Computed values

Q: What does PBE0@PBE give for Si2N2O in Cmc21?
A: The computed band gap Eg is 7.1 eV.

Task: estimate the SevenNet-l3i5+D3(BJ) (machine-learned potential) result for P2O3 in Fd-3m.
Answer: speed of sound (longitudinal, polycrystalline) 2.488 km s⁻¹, polycrystalline shear wave velocity 1.407 km s⁻¹ and Debye temperature from elastic wave velocities 180.6 K

Q: What does DFT-PBE give for Co in Fm-3m (ferromagnetically ordered)?
A: The density of states within about 0.4 eV of the Fermi energy is 1.124 states/eV per atom, the spin polarization near the Fermi level is -62.49 % and the largest atomic spin magnetic moment is 1.680 Bohr magnetons.
Experiment gives Co (cubic close-packed (fcc), nanocrystalline, Fm-3m) an ordered moment of 1.8 μB (film, 21.6 nm, for Co, 300 K, SQUID magnetometry).

Q: What does DFT-PBEsol give for BaSrZr2O6 in Amm2 (+2% (001) biaxial strain)?
A: The E(ε) − E(0) is 10.20 meV per atom and the mean biaxial stress (tension positive) is 5.712 GPa.

Task: estimate the HSE06@PBE result for LiNbS3 in R-3 (uniaxial strain ε = -0.75% along [1-100]).
Answer: computed direct gap Eg,dir 2.074 eV

Task: estimate the DFT (r2SCAN) result for CuInSe2 in P-4m2 (uniaxial strain ε = +3% along [001]).
Answer: softest optical mode frequency at q = 0 (negative if unstable) 43.36 1/cm

Task: estimate the optB86b-vdW result for Mo2BC in I-4m2.
Answer: density of states within about 0.2 eV of the Fermi energy 0.457 states/eV per atom

Task: estimate the mBJ result for spinel Co3O4 (pressure: 4.5 GPa).
Answer: largest atomic spin magnetic moment 3.064 Bohr magnetons
Experiment gives Co3O4 (spinel, Fd-3m) at ambient pressure an ordered moment of 3.4 μB (for Co, neutron diffraction).